Calculated properties

tetragonal Te4Y5Zn (I4/m) by DFT (r2SCAN) -> volume 29 Å³ per atom
trigonal DyK3O8V2 (P-3m1) by DFT (r2SCAN) -> lowest optical vibration 27 cm⁻¹, width of negative permittivity between 770 and 1250 cm⁻¹ 46.4 cm⁻¹
tetragonal BiAsO4 (bismuth(III) arsenate) (I4_1/a) by perturbation theory (r2SCAN) -> electronic permittivity, as AMSET was given it 5.0
spinel cadmium ferrite (Fd-3m) by PBE0 -> volume 12 Å³ per atom
tetragonal GeZr3 (P4_2/n) by r2SCAN, for the best-conducting or the mean polarisation (remark: above a zero of ε1 at 2.71 eV that is too damped to count) -> energy of the lowest plasmon for the best-conducting or the mean polarisation 17.04 eV
CaGa2O4 (Pna21), (110) surface by DFT (r2SCAN) -> ionization energy 6.1 eV
monoclinic Ag2HgS3SeSn (Cm) by hybrid DFT (HSE06) -> calculated least direct gap 0.78 eV
MnP-type NiSi (Pnma) by DFT (r2SCAN) -> resistivity at 300 K of a square wire 8 nm wide in r2SCAN, with any correction for spin-orbit coupling 16.8 μΩ cm, Drude lifetime of the electrons at 300 K 18.3 fs, phonon-limited resistivity at 77 K by Ziman's formula in r2SCAN, with any correction for spin-orbit coupling 1.00 μΩ cm, plasma energy in r2SCAN 5.41 eV, rise of the phonon-limited resistivity with temperature at 300 K in r2SCAN, with any correction for spin-orbit coupling 0.392 % per K, ratio of the highest to the lowest resistivity by direction in r2SCAN, with any correction for spin-orbit coupling 1.08; vs experiment: plasma energy = 3.8 eV (Drude fit to optical constants)
Hf4N (Pm-3m) by the Boltzmann equation for a metal (on r2SCAN's electron-phonon coupling, with PBEsol's spin-orbit correction) -> mean free path of electrons at 300 K in r2SCAN, with any correction for spin-orbit coupling 3.7 nm, phonon-limited resistivity at 300 K 35.88 μΩ cm, resistivity at 300 K of a square wire 8 nm wide in r2SCAN, with any correction for spin-orbit coupling 46.6 μΩ cm, Drude lifetime of the electrons at 300 K in r2SCAN, with any correction for spin-orbit coupling 8.8 fs, ratio of the highest to the lowest resistivity by direction in r2SCAN, with any correction for spin-orbit coupling 1.00, phonon-limited resistivity at 300 K along the best direction in r2SCAN, with any correction for spin-orbit coupling 35.88 μΩ cm
beta1-Cu3Al (Fm-3m) by DFT (r2SCAN) -> phonon-limited resistivity at 300 K along the best direction in r2SCAN, with any correction for spin-orbit coupling 4.42 μΩ cm
defect chalcopyrite HgIn2Te4 (I-4), temperature: 300, mass of: Hg, mass: 65.4 by Boltzmann equation in r2SCAN+rVV10, with Hg's mass set to 65.4 -> share of the lattice thermal conductivity that is tunnelling between modes at 300 K by the Boltzmann equation in r2SCAN, with one element's mass changed 2.80 %, share of the heat-carrying phonons' scattering that is by four-phonon collisions at 300 K by the Boltzmann equation in r2SCAN, with one element's mass changed 15.7 %, free path beyond which half of the heat is carried at 300 K by the Boltzmann equation in r2SCAN, with one element's mass changed 46.3 nm, lattice thermal conductivity along a at 300 K by the Boltzmann equation in r2SCAN, with one element's mass changed 2.06 W/(m K), lattice thermal conductivity along b at 300 K by the Boltzmann equation in r2SCAN, with one element's mass changed 2.06 W/(m K), lattice thermal conductivity along c at 300 K by the Boltzmann equation in r2SCAN, with one element's mass changed 2.12 W/(m K)
chalcopyrite CdSnP2 (I-42d) by HSE06+D3 -> formation energy -0.1 eV per atom; vs experiment: formation enthalpy = -89.8 kJ/mol